r2SCAN meta-GGA run on Ni6CuGe [P-6m2], uniaxially strained by +2% along [1-100] finished: calculated band gap Eg = 0.00 eV
DFT (PBEsol) run on TiTa2Ge2 [P4/mbm] finished: calculated band gap Eg = 0.00 eV
SOGGA run on Ce2Ag2O2TeS [Imma] finished: formation energy = -1.80 eV/atom
r²SCAN-L run on Cr5B3 [I4/mcm], under 6 GPa pressure finished: DOS within ~0.4 eV of EF = 0.802 states/eV per atom
PBEsol+DMFT run on CrTi5HfN7 [R3m] finished: max. long-lived d moment (PM state) = 1.808 μ_B, largest instantaneous d-shell magnetic moment = 2.373 μ_B
r²SCAN+D3(BJ) run on silver tricyanomethanide [Ima2], under 6 GPa pressure (remark: doubtful) finished: hole eff. mass (directional harmonic avg.) = 1.726 m_0
HSE06+D3(BJ) run on TaPt2Se3Te3 [Cm], under 8 GPa pressure finished: calculated band gap Eg = 0.00 eV
rev-vdW-DF2 run on Ga2SeS [R3m], R3m ordering, 33% unlike pairs finished: calculated band gap Eg = 0.92 eV
MACE-MPA-0 (machine-learned potential) run on V5Ru2Fe [I4/mmm], +2% [001] uniaxial strain, lateral dimensions fixed finished: strain energy = 6.033 meV/atom, uniaxial stress (tension positive) = 7.254 GPa
DFT (PBEsol) run on ErIrSi3 [I4mm], uniaxially strained by -1.6% along [001] finished: mean atomic volume = 16.7 Å³/atom
DFT (PBEsol) run on LiAgGa2Se4 [I-4] finished: electron effective mass = 0.14 m_0
DFT (PBEsol) run on Hg2Mg2S3Te [Cm] finished: formation energy = -0.66 eV/atom
r2SCAN meta-GGA run on CaLa2Zn6 [P6/mmm], uniaxially strained by +1.5% along [0001] finished: mean transverse normal strain = -0.355 %
DFT-LDA run on Sc3Ru2Zn4 [C2/m] (remark: doubtful: it includes the strain energy of another functional's geometry) finished: formation energy = -0.33 eV/atom
SG4 run on Au4AgGa [Cmmm] finished: DOS within ~0.2 eV of EF = 0.272 states/eV per atom
DFT (PBEsol) run on TlFeCl6 [R-3], 120° spiral spin structure finished: total magnetic moment per atom = 0.00 Bohr magnetons per atom
rev-vdW-DF2 run on CO2 [Pnma], at 0.5 GPa finished: electron effective mass = 0.79 m_0
BEEF-vdW run on Ba4PtAu [C2/m] finished: mean atomic volume = 49.3 Å³/atom
DFT (PBEsol) run on Sc4In3N7 [I4/mmm], I4/mmm ordering, 57% unlike pairs finished: calculated band gap Eg = 0.31 eV
r²SCAN+rVV10 run on Pd2Rh2Cu [Cmcm] finished: calculated band gap Eg = 0.00 eV
r²SCAN+D3(BJ) run on C8H9NOSe [P-1], at 1.5 GPa finished: hole eff. mass (directional harmonic avg.) = 3.179 m_0
LAK run on TiNbN2 [P4/mmm], (001) in-plane biaxial strain of +1.6% finished: DOS within ~0.2 eV of EF = 0.473 states/eV per atom, average vF = 7.758 10⁵ m/s
HSE06 hybrid DFT run on Li2CuSbS4 [Pc] finished: calculated Eg^dir = 2.149 eV
DFT (PBEsol) run on Mg6TiO8 [Fm-3m], +2% uniaxial strain along [001] finished: calculated band gap Eg = 3.62 eV
r²SCAN+rVV10 run on CoPt3 [P4/nmm] finished: total magnetic moment per atom = 0.71 Bohr magnetons per atom [observed: Co0.25Pt0.75 (Pm-3m): saturation moment per atom = 0.61 μB]
B1WC run on C14H18Br2At2N2 [P-1] finished: calculated Eg^dir = 3.483 eV
PET-OMat-S (machine-learned potential) run on Cd3Zn2Se3Te2 [Cm], uniaxially strained by -0.75% along [100] finished: strain energy = 0.317 meV/atom, uniaxial stress (tension positive) = -0.436 GPa
N12 run on InCuO [R-3m] finished: mean atomic volume = 16.7 Å³/atom
MS-PBEl run on chalcopyrite CuBSe2 finished: electron effective mass = 0.42 m_0
DFT-LDA run on tetradymite-type Bi2Se2Te, uniaxially strained by +2.4% along [0001] finished: electron effective mass = 0.13 m_0
MS-B86bl run on IrSn [R-3m] (remark: doubtful: it includes the strain energy of another functional's geometry) finished: ΔE relative to Cmcm = 325.6 meV/atom
r2SCAN meta-GGA run on ScAl6GaN8 [P3m1], uniaxially strained by +2.4% along [0001] finished: unit-cell edge length a = 3.142 Å, unit-cell edge length c = 20.88 Å, calculated density = 3.615 g/cm3, mean nearest-neighbour distance = 1.920 Å, shortest center-to-vertex distance in the Sc coordination polyhedron = 2.012 Å, largest Sc–ligand distance in the first coordination shell = 2.190 Å